DFT results

DFT-r2SCAN predicts that CdPbS2 [#115] has an atomic volume of 30.3 A^3/atom. DFT-r2SCAN gives anatase titanium(IV) oxide an atomic volume of 11.5 A^3/atom. As measured, it has a volume of 11.37 Å³/atom (298 K, diffraction).